Calculated properties

compound	space group	functional	V/N [Å³ per atom]	observed
HfGeO4	I-4m2	SevenNet-0 (machine-learned potential)	12.7	HfGeO4 (I41/a): volume 10.34 Å³/atom (diffraction)